Simulation summary

Ti2HfGeO8 (space group Pmm2, orthorhombic) / DFT (PBEsol) / volume: 11.8 Å3/atom
Nb2BiSbS4 (space group P-3m1, trigonal) / WC / calculated energy band gap: 0.00 eV
RuCo2 (space group C2/m) / DFT (LDA) / magnetic moment: 0.69 μB/atom
ordered Si0.25Ge1.75Mo (space group Pm, monoclinic), -0.5% biaxial strain in the (001) plane / PET-OMAD-S (machine-learned potential) / volume: 15.1 Å3/atom
Bi2MnCa (space group P4/nmm, tetragonal), +3.6% biaxial strain in the (100) plane, other dimensions held / DFT (PBEsol) / density of states within about 0.2 eV of the Fermi energy: 0.335 states/eV per atom / largest local magnetic moment (spin contribution): 3.740 μB / mean in-plane stress σ∥ (positive = tensile): 2.741 GPa [lab value: unstrained Bi2MnCa (P4/nmm): ordered moment = 3.68 μB (single crystal, for Mn, 50 K, single-crystal neutron diffraction)]
ordered CdSe0.5Te0.5 (space group P-4m2, tetragonal), +1% biaxial strain in the (001) plane / HSE06@PBE / calculated energy band gap: 1.24 eV
AgK2Br3 (space group P-3m1, trigonal) / DFT (PBEsol) / εs: 7.3
CaBi2Pb (space group P4/mmm), +1% uniaxial strain along [100] / DFT (LDA) / density of states within about 0.2 eV of the Fermi energy: 0.581 states/eV per atom / average vF: 6.848 10⁵ m/s / E_strain: 0.058 meV per atom / σ (uniaxial, tension positive): 0.160 GPa
FeSe (space group R-3m) / DFT (PBEsol) / calculated density: 7.186 g/cc / average nearest-neighbor distance: 2.521 angstrom / unit-cell edge length a: 3.303 angstrom / cell length c: 9.889 angstrom / ⟨d⟩ from the Fe site to its 6 NNs: 2.521 angstrom [lab value: FeSe (P4/nmm): density = 6.7 g/cm³ (300 K)]
SiGe5P8 (space group Pm) / DFT (LDA) / ΔEf: 0.21 eV atom⁻¹
TiZr2HfO8 (space group P2, monoclinic), at 1.5 GPa / DFT (PBEsol) / me*: 0.81 m0
Ag2GaAlO4 (space group C2/m), at 20 GPa / PET-OMAD-S+D3(BJ) (machine-learned potential) / volume: 9.6 Å3/atom